Q: What does DFT (LDA) give for ScSbSe2Te in R3m (+1.6% biaxial strain in the (0001) plane) (remark: doubtful)?
A: The electronic DOS in a window of about ±0.2 eV centered on the Fermi energy is 0.104 states/eV per atom.

Task: estimate the DFT-PBEsol result for Ba4SeTe3 in Pm-3m.
Answer: a-axis length 6.863 Å, theoretical density 5.194 g/cm³ and average nearest-neighbor distance 3.431 Å

Task: estimate the LAK result for O5SnW in Amm2 (remark: doubtful: it includes the strain energy of another functional's geometry).
Answer: formation enthalpy -2.05 eV/atom

Task: estimate the DFT-r2SCAN result for fluorite-type Al2Pt in Fm-3m.
Answer: electronic DOS in a window of about ±0.2 eV centered on the Fermi energy 0.378 states/eV per atom, average v_F 10.34 10⁵ m/s, Hill shear modulus 44.59 GPa, Young's modulus E in the Hill approximation 121.2 GPa, C11 193.0 GPa and C12 118.5 GPa

Q: What does DFT-PBEsol give for MoN2Ta in P-6m2?
A: The incompressibility is 365 GPa.

Task: estimate the LDA+U result for SrCaHf2O6 in P4/mmm.
Answer: average electron effective mass 0.46 m_e

Task: estimate the DFT-PBE result for CoFeMn2 in Pmm2 (uniaxial strain ε = -2% along [001]) (remark: doubtful).
Answer: maximum distance from Mn to its first-shell neighbors 2.486 Å and mean transverse normal strain 0.504 %

Q: What does SevenNet-0 (machine-learned potential) give for GeO4Ti in I4_1md?
A: The volume per atom is 10.2 A^3/atom.

Experimentally, unstrained GeLi8O6 (P63cm) has a = 5.501, c = 10.722 Å (diffraction).
Task: estimate the DFT (LDA) result for GeLi8O6 in P6_3cm (uniaxial strain ε = +1.5% along [1-100]).
Answer: a-axis length 5.441 Å, unit-cell edge length c 10.47 Å, theoretical density 2.799 g/cm³, average nearest-neighbor distance 1.852 Å, minimum first-shell distance around O 1.744 Å and maximum distance from O to its first-shell neighbors 2.207 Å

Task: estimate the DFT-r2SCAN result for GeO12SiSn2Zn4 in R3 (at a pressure of 10 GPa).
Answer: volume per atom 9.7 A^3/atom

Q: What does MACE-MPA-0 (machine-learned potential) give for Mo3N5W2 in P-6m2?
A: The Hill shear modulus is 203.7 GPa, the Young's modulus E in the Hill approximation is 529.5 GPa, the C11 is 698.0 GPa, the C12 is 337.7 GPa, the C13 is 248.1 GPa and the C33 is 909.0 GPa.

Q: What does DFT-r2SCAN give for fluorite thorium(IV) oxide (sheared by +5.4% between the [001] and [110] axes)?
A: The lowest ω_opt(Γ) (< 0 if imaginary) is 252.2 cm^-1.

Q: What does SCAN give for CGeSeZn in I2_12_12_1 (at a pressure of 20 GPa) (remark: doubtful: the gap is so narrow that the bands may be crossed or inverted)?
A: The calculated minimum direct band gap is 1.381 eV.

Task: estimate the DFT-PBEsol result for cubic LaAlO3 in Pm-3m (-0.5% biaxial strain in the (001) plane).
Answer: strain energy E_s 0.714 meV per atom and mean biaxial stress (tension positive) -2.069 GPa

Task: estimate the DFT-PBE result for Al2BSb4Y in P3m1 (remark: doubtful).
Answer: electronic DOS in a window of about ±0.2 eV centered on the Fermi energy 0.063 states/eV per atom

Q: What does PBE+D3(BJ) give for Sb4SeTe5 in R-3m (-0.75% biaxial strain in the (001) plane)?
A: The strain perpendicular to the (001) plane is 0.732 %.

Q: What does SevenNet-l3i5 (machine-learned potential) give for O4Pb2Ru in I4/mmm (remark: without LO-TO splitting)?
A: The top zone-centre optical mode is 557 cm^-1.

Task: estimate the AM05 result for BiCl5Li2 in I4/m.
Answer: calculated energy band gap 2.01 eV

Q: What does HSE06@PBE give for Al2As3GaInP in Pm (+1.5% (001) biaxial strain)?
A: The calculated minimum direct band gap is 1.717 eV.

Q: What does DFT-r2SCAN give for InAlPSb in Pmm2 (+2% biaxial strain in the (001) plane)?
A: The lowest ω_opt(Γ) (< 0 if imaginary) is 70.82 cm^-1.

Q: What does PET-OMat-S (machine-learned potential) give for HfNbTi2Si4 in Pmmm (remark: doubtful: the cell's symmetry or starting geometry may have kept it from a lower structure)?
A: The volume per atom is 15.9 A^3/atom.

Q: What does GLLB-SC give for O6Si2Ti in C2 (-1% (001) biaxial strain)?
A: The calculated minimum direct band gap is 6.780 eV.

Task: estimate the vdW-DF-cx result for WMo3Se8 in P-6m2 (+3% shear strain between [0001] and [11-20]).
Answer: calculated energy band gap 0.72 eV

Task: estimate the r²SCAN+rVV10 result for AlB3N4 in Imm2 (at a pressure of 2 GPa).
Answer: a-axis length 2.628 Å, unit-cell edge length b 12.22 Å, unit-cell edge length c 4.685 Å, theoretical density 2.548 g/cm³, average nearest-neighbor distance 1.493 Å and minimum first-shell distance around N 1.361 Å

Q: What does PBE+D3(BJ) give for PAsO4 in Pnma (-1.6% biaxial strain in the (001) plane)?
A: The directionally averaged hole effective mass (harmonic mean) is 2.675 m_e, the strain energy E_s is 1.981 meV per atom and the mean biaxial stress (tension positive) is -1.605 GPa.

Q: What does DFT-r2SCAN give for GeNi4Si3 in R3 (+1% (0001) biaxial strain)?
A: The electronic DOS in a window of about ±0.2 eV centered on the Fermi energy is 0.335 states/eV per atom.

Q: What does DFT-PBE give for PdSi4Ti2Zr in Pmmm (remark: doubtful: it includes the strain energy of another functional's geometry)?
A: The formation enthalpy is -0.45 eV/atom.

Task: estimate the DFT-PBE result for Ga7NiTa10 in P-31m.
Answer: a-axis length 7.945 Å and unit-cell edge length c 5.415 Å

Q: What does DFT-PBEsol give for TaTi3N4 in Pmm2?
A: The electronic DOS in a window of about ±0.2 eV centered on the Fermi energy is 0.654 states/eV per atom, the spin polarization P close to the Fermi level is 5.85 % and the maximum atom-resolved spin moment is 0.432 μB.

Task: estimate the PET-OMAD-S+D3(BJ) (machine-learned potential) result for CaLiP in P-62m (+1% (0001) biaxial strain).
Answer: strain energy E_s 1.152 meV per atom and mean biaxial stress (tension positive) 1.027 GPa

Q: What does DFT-PBEsol give for cubic Laves phase Au2Na (-1.5% (001) biaxial strain)?
A: The density of states at the Fermi energy is 0.240 states/eV per atom and the mean biaxial stress (tension positive) is -1.655 GPa.

Q: What does DFT-PBE give for CN2VZr2 in I4mm (remark: doubtful)?
A: The electronic DOS in a window of about ±0.2 eV centered on the Fermi energy is 0.581 states/eV per atom, the free-carrier plasma energy averaged over all directions is 4.759 eV, the ab-plane unscreened plasma frequency is 5.418 eV, the intraband plasma frequency ω_p (E ∥ c) is 3.037 eV, the ρ_0λ averaged over transport directions is 9.201 10⁻¹⁶ Ω m² and the bulk resistivity × MFP, basal plane is 7.296 10⁻¹⁶ Ω m².